{"compound": "ReO3 (rhenium(VI) oxide)", "space_group": "No. 191", "lab value": "ReO3 (Pm-3m): volume 13.02 Å³/atom (diffraction)", "method": "HSE06", "atomic volume [Å3/atom]": 10.1}
{"compound": "ordered SrHgIn0.5Ga2.5", "space_group": "No. 5", "method": "GAM", "atomic volume [Å3/atom]": 25.8}
{"compound": "Ge3Si6C5", "space_group": "R3m", "system": "at 1 GPa", "method": "rev-vdW-DF2", "atomic volume [Å3/atom]": 13.2}
{"compound": "CoNiAl5", "space_group": "R3m", "method": "r2SCAN", "atomic volume [Å3/atom]": 13.7}
{"compound": "CuV2O6 (copper(II) metavanadate)", "space_group": "No. 2", "system": "-0.8% biaxial strain in the (001) plane", "method": "r2SCAN", "atomic volume [Å3/atom]": 12.0}
{"compound": "AlF6InPb", "space_group": "No. 149", "method": "PET-MAD-S 1.6 (machine-learned potential)", "atomic volume [Å3/atom]": 17.8}
{"compound": "C15H10Te2", "space_group": "No. 2", "method": "rVV10", "atomic volume [Å3/atom]": 11.6}
{"compound": "C3GaTi4", "space_group": "No. 194", "method": "GFN1-xTB (tight binding)", "atomic volume [Å3/atom]": 11.3}
{"compound": "AlF6K2", "space_group": "No. 164", "system": "at 10 GPa", "method": "r2SCAN", "atomic volume [Å3/atom]": 11.5}
{"compound": "YO (yttrium(II) oxide)", "space_group": "No. 225", "method": "HSE06", "atomic volume [Å3/atom]": 13.6}
{"compound": "RhSbS", "space_group": "Pmn21", "method": "PBEsol", "atomic volume [Å3/atom]": 18.7}
{"compound": "SiGe3", "space_group": "P3m1", "system": "-1.5% biaxial strain in the (0001) plane", "method": "PET-MAD-S 1.6 (machine-learned potential)", "atomic volume [Å3/atom]": 21.6}